DFT results

Within r²SCAN+D3(BJ), C2H6Hg (P21/c) (at 2 GPa) (remark: doubtful) is found to have a conduction-band effective mass of 1.13 m_e.

Mg3Zn2Se2Te3 (Imm2) was studied in optPBE-vdW, where its atomic volume equals 30 Å³/atom.

Within MACE-MPA-0 (machine-learned potential), Al4Sb3Se (Cmmm) is found to have an arithmetic mean of the Voigt and Reuss shear moduli of 30.93 GPa, an E_Hill of 78.85 GPa, a ν_VRH of 0.275, a longitudinal sound velocity v_l (polycrystalline) of 4.417 km s⁻¹, a shear sound speed (polycrystalline) of 2.463 km s⁻¹ and a Debye temperature derived from elastic moduli of 289.3 K.

cubic perovskite SrVO3 (+4.5% [110]/[001] shear strain) was studied in HSE06 (remark: doubtful), where its calculated band gap equals 0.3 eV.

Within PBEsol, 2H-CuGaO2 is found to have a unit-cell parameter a of 2.974 Å, a length of lattice vector c of 11.43 Å, a crystal density of 6.270 g cm⁻³, an average nearest-neighbor distance of 1.882 Å, a shortest O–neighbor distance in the first coordination shell of 1.845 Å and a d_max from O to its first coordination shell of 1.993 Å. In the lab, CuGaO2 (R-3m) shows a density of 6.034 g/cm³ (X-ray).

La2In2Ge (Cmcm) was studied in MACE-MPA-0 (machine-learned potential), where its atomic volume equals 29 Å³/atom.

VAu (Pm-3m) was studied in PBEsol, where its bulk modulus K equals 158 GPa.

Within PET-OMat-S (machine-learned potential), CaSb (P63/mmc) (under biaxial strain of +3% in the (0001) plane) is found to have a strain energy E_s of 13.24 meV atom⁻¹ and an average in-plane stress (σ_xx + σ_yy)/2 (tensile > 0) of 1.206 GPa.

Sr2AgO2Br (R-3m) was studied in PBEsol, where its median photon energy of the optical transitions equals 7.096 eV.

Within HSE06, R-phase BiFeO3 (under biaxial strain of +1% in the (11-20) plane) (remark: doubtful) is found to have a hole conductivity effective mass (directional harmonic mean) of 1.861 m_e.

Within MACE-MPA-0 (machine-learned potential), MgRuAgIn (P-42m) is found to have an E_form of -0.1 eV/atom.

TaNb5P6 (R3) was studied in PET-OMat-S (machine-learned potential) (remark: without LO-TO splitting), where its top zone-centre optical mode equals 416 cm^-1.

ordered AlP0.25As0.75 (Amm2) was studied in r²SCAN+D4, where its E_form equals -0.6 eV/atom.

Cr3Sn (Pm-3n) (on the lattice of Mo3Sn) was studied in PBEsol, where its N(E) within ~0.2 eV of E_F equals 1.267 states/eV per atom and its largest on-site spin moment equals 0.000 μ_B.

Ni3AgSn2Sb (Cm) (under biaxial strain of -3% in the (100) plane) was studied in HISS, where its atomic volume equals 17 Å³/atom.

CoZn (Pmmn) was studied in PBEsol, where its N(E) within ~0.2 eV of E_F equals 0.655 states/eV per atom, its mean carrier speed at the Fermi energy equals 3.331 10⁵ m/s, its spin polarisation near the Fermi level equals -34.79 % and its largest on-site spin moment equals 1.312 μ_B.

Within LDA (VWN), MgLuPd4In2 (R-3m) (+1.5% uniaxial strain along [0001], other dimensions held) is found to have a N(E) within ~0.2 eV of E_F of 0.385 states/eV per atom.

ordered Ga0.8Al0.2Sb (Cm) (under biaxial strain of -0.8% in the (11-20) plane) was studied in r2SCAN, where its unit-cell parameter a equals 7.470 Å, its b-axis length equals 4.368 Å, its length of lattice vector c equals 17.75 Å, its crystal density equals 5.298 g cm⁻³, its average nearest-neighbor distance equals 2.643 Å and its shortest Ga–neighbor distance in the first coordination shell equals 2.638 Å.

GeSSe (P2) was studied in rev-vdW-DF2 (remark: doubtful: it relaxed to a cell whose proportions differ from the given one's by over 8%), where its bulk modulus K equals 27 GPa.

Y2Pt4CdGa (P-3m1) was studied in PET-OMat-S (machine-learned potential), where its arithmetic mean of the Voigt and Reuss shear moduli equals 35.30 GPa, its E_Hill equals 96.37 GPa, its second-order elastic constant C11 equals 174.2 GPa, its second-order elastic constant C12 equals 112.1 GPa, its second-order elastic constant C13 equals 86.70 GPa and its second-order elastic constant C33 equals 158.6 GPa.

Within PBEsol, La3Rh4Ge4 (Immm) is found to have an atomic volume of 20 Å³/atom.

Within PBEsol, Ca3Cu2O5 (Immm) (-0.5% biaxial strain in the (010) plane) is found to have a N(E) within ~0.2 eV of E_F of 0.226 states/eV per atom, a strain energy E_s of 0.583 meV atom⁻¹ and an average in-plane stress (σ_xx + σ_yy)/2 (tensile > 0) of -1.185 GPa.

Within r2SCAN, Ti6NiAl (Pm-3) (under biaxial strain of +0.5% in the (001) plane) is found to have a crystal density of 4.901 g cm⁻³, an average nearest-neighbor distance of 2.514 Å, a shortest Al–neighbor distance in the first coordination shell of 2.814 Å, a d_max from Al to its first coordination shell of 2.833 Å and a relative change in the (001) interplanar spacing of -0.436 %.

ordered Mg0.4Cd0.4Zn0.2Se (Imm2) (lattice parameters set to Mg2Cd2ZnS5 values) was studied in r2SCAN, where its median photon energy of the optical transitions equals 6.533 eV.

Y2CrNiGe4 (Amm2) was studied in PBEsol (remark: not the ground state), where its bulk modulus K equals 97 GPa.

Within PBEsol, AuRh7 (Fm-3m) (uniaxial strain ∥ [110]: +2.4%) is found to have an atomic volume of 14 Å³/atom.

Within PBEsol, L10 PtFe (under biaxial strain of +0.8% in the (001) plane) (remark: not the ground state) is found to have an atomic volume of 13 Å³/atom. In experiments on unstrained PtFe (P4/mmm), the volume is 13.70 Å³/atom (diffraction).

Ta5Al3 (I4/mcm) (on the lattice of Ta5Ga3) was studied in SG4 (remark: doubtful: the average over energy may be far from the value at the Fermi level itself, and can even change the other way), where its N(E) within ~0.4 eV of E_F equals 0.667 states/eV per atom.

LaY2B6 (R-3m) (under biaxial strain of +3% in the (0001) plane) was studied in r2SCAN, where its relative change in the (0001) interplanar spacing equals -2.225 %.

Within r2SCAN, Co2MnGa (P4/mmm) (P4/mmm order with 67% unlike pairs) is found to have a crystal density of 8.705 g cm⁻³, an average nearest-neighbor distance of 2.457 Å, a unit-cell parameter a of 5.716 Å and a length of lattice vector c of 5.663 Å.

Within PBEsol, Nb2SbO7F (Cmmm) (+3% biaxial strain in the (001) plane, other dimensions held) is found to have a conduction-band effective mass of 0.27 m_e.

Within r2SCAN, PdAl (Cmcm) is found to have a crystal density of 7.491 g cm⁻³, an average nearest-neighbor distance of 2.563 Å, a unit-cell parameter a of 2.796 Å, a b-axis length of 10.06 Å, a length of lattice vector c of 4.205 Å and a mean Pd-site bond distance (CN = 11) of 2.710 Å. In experiments on PdAl (rhombohedral, R-3), the density is 7.75 g/cm³ (298 K, X-ray density, X-ray diffraction).